Calculated properties

When MnLiTl2H6 [P-3m1] (under 2 GPa) is calculated with DFT-PBEsol (remark: doubtful), the lattice parameter a is 4.998 angstrom and the unit-cell parameter c is 4.941 angstrom. When Rb3TaTe4 [I-43m] is calculated with PET-OMat-S (machine-learned potential), the atomic volume is 45.1 Å³ per atom. We ran DFT-PBEsol on In3Co [P4_2/mnm] (ε_[110] = +2.25%, uniaxial) and found that its atomic volume is 20.3 Å³ per atom. As measured, unstrained In3Co (P42/mnm) has a volume of 20.68 Å³/atom (diffraction). We ran DFT-PBEsol on higher manganese silicide Mn4Si7 (+1.6% [001] uniaxial strain, lateral dimensions fixed) (remark: doubtful) and found that its ⟨ε∞⟩ is 27.00 and its n_avg (long-wavelength limit, mean over directions) is 5.196. When BaAg2MnS4 [I222] (+1.5% shear strain between [001] and [100]) is calculated with DFT-r2SCAN, the magnetization M is 0.40 μB per atom. We ran DFT-r2SCAN on AlIn5P4As2 [P3m1] (ε_biax = +1% in the (11-20) plane) and found that its atomic volume is 26.0 Å³ per atom. We ran rMS-RPBEl on Sn4MoS10 [P-3m1] (remark: doubtful: it includes the strain energy of another functional's geometry) and found that its ΔEf is -0.26 eV atom⁻¹. When C10H8N2S2 [P2_1/c] is calculated with r2SCAN+D3(BJ), the atomic volume is 10.6 Å³ per atom. In experiments on it, the volume is 10.94 Å³/atom (153 K, diffraction). We ran PET-OMat-S (machine-learned potential) on In3Al2As5 [C2/m] and found that its bulk elastic modulus is 63 GPa. We ran HISS on Zr2La2O7 pyrochlore and found that its computed bandgap energy is 6.47 eV. We ran DFT-PBEsol on MgCdO2 [Cmc2_1] and found that its atomic volume is 13.0 Å³ per atom. When Zr2HfGeO8 [Cmmm] is calculated with MACE-MPA-0 (machine-learned potential), the VRH shear modulus G is 86.98 GPa, the Young's modulus E in the Hill approximation is 225.6 GPa, the VRH Poisson's ratio is 0.297, the polycrystalline longitudinal elastic wave velocity vl is 6.894 km s⁻¹, the aggregate shear-wave velocity VS is 3.706 km s⁻¹ and the Debye temperature derived from elastic moduli is 534.1 K. We ran rev-vdW-DF2 on Bi10Te3 [R-3m] and found that its ΔEf is -0.09 eV atom⁻¹. When Ag3K2CsC6 [C2/m] is calculated with evGW@r2SCAN, the computed minimum direct energy gap is 5.155 eV. When Cd4GeSiO8 [P2/m] is calculated with PBE0-1/3, the computed minimum direct energy gap is 3.926 eV. We ran DD-r2SCANH on MoPbBa2O6 [C2/m] and found that its computed bandgap energy is 2.57 eV. When Nb4Ag3 [P6/mmm] is calculated with DFT-PBEsol (remark: without LO-TO splitting), the highest phonon wavenumber at q = 0 (without LO–TO splitting) is 308 1/cm. When HgGe2SnSe4 [Cmmm] is calculated with DFT-r2SCAN, the atomic volume is 23.9 Å³ per atom. We ran GW (G0W0@HSE06) on PdF2-type NiF2 [Pa-3] and found that its computed bandgap energy is 7.72 eV. When NiF2 (P42/mnm) is measured, the band gap is 9.0 eV. We ran DFT-r2SCAN on Mg2BeSSe2 [Imm2] (remark: without LO-TO splitting) and found that its highest phonon wavenumber at q = 0 (without LO–TO splitting) is 512 1/cm. When Pd2CuSn [Pmmn] is calculated with WC (remark: doubtful: it includes the strain energy of another functional's geometry), the ΔEf is -0.38 eV atom⁻¹. We ran DFT-r2SCAN on Y3Ni [Cmcm] and found that its lattice parameter a is 3.603 angstrom, its unit-cell edge length b is 12.20 angstrom, its unit-cell parameter c is 9.838 angstrom, its mass per unit volume is 4.997 g/cm^3 and its mean nearest-neighbor separation is 2.774 angstrom. We ran v2-sregTM on Pd2Fe5Cr [I4/mmm] (constrained to the CrFe5Cu2 lattice) (remark: doubtful) and found that its magnetization M is 0.85 μB per atom. When TaNi6Sb [P4/mmm] is calculated with MACE-MPA-0 (machine-learned potential), the elastic stiffness constant C44 is 84.48 GPa, the VRH Poisson's ratio is 0.304, the polycrystalline longitudinal elastic wave velocity vl is 5.173 km s⁻¹, the aggregate shear-wave velocity VS is 2.743 km s⁻¹ and the Debye temperature derived from elastic moduli is 391.1 K. When Nb2O5 [Pbam] is calculated with GLLB-SC (remark: doubtful), the electron band mass is 0.91 mₑ. As measured, Nb2O5 (phase not stated) has an electron mass of 3 m_e (density-of-states). When ZnSc2YN [P4/mmm] is calculated with DFT-HSE06, the DOS within ~0.2 eV of EF is 0.347 states/eV per atom, the VRH shear modulus G is 77.66 GPa, the Young's modulus E in the Hill approximation is 186.2 GPa, the elastic stiffness constant C11 is 191.2 GPa, the elastic stiffness constant C12 is 78.66 GPa and the elastic stiffness constant C13 is 41.65 GPa. We ran SevenNet-0 (machine-learned potential) on Pd7Fe [Fm-3m] (remark: without LO-TO splitting) and found that its highest phonon wavenumber at q = 0 (without LO–TO splitting) is 194 1/cm. When Pd2IrTi3Ge2Si [Amm2] is calculated with SevenNet-l3i5 (machine-learned potential), the VRH shear modulus G is 52.64 GPa, the Young's modulus E in the Hill approximation is 143.0 GPa, the VRH Poisson's ratio is 0.358, the polycrystalline longitudinal elastic wave velocity vl is 5.262 km s⁻¹, the aggregate shear-wave velocity VS is 2.472 km s⁻¹ and the Debye temperature derived from elastic moduli is 332.5 K. We ran vdW-DF3-opt2 on Hf4GaO8 [F-43m] (-1.5% biaxial strain in the (001) plane, other dimensions held) and found that its DOS within ~0.4 eV of EF is 0.222 states/eV per atom. When Co2RbSe2 [I4/mmm] (constrained to the CsCo2Se2 lattice) is calculated with DFT (LDA), the magnetization M is 0.31 μB per atom. We ran MACE-MPA-0 (machine-learned potential) on AuCs5O2Te [P4/mmm] and found that its atomic volume is 40.4 Å³ per atom. We ran MACE-MPA-0 (machine-learned potential) on Sc2Sr3O7 [I4/mmm] (ε_biax = -0.75% in the (001) plane) and found that its E_strain is 1.213 meV atom⁻¹ and its ⟨σ∥⟩ (tension positive) is -1.767 GPa.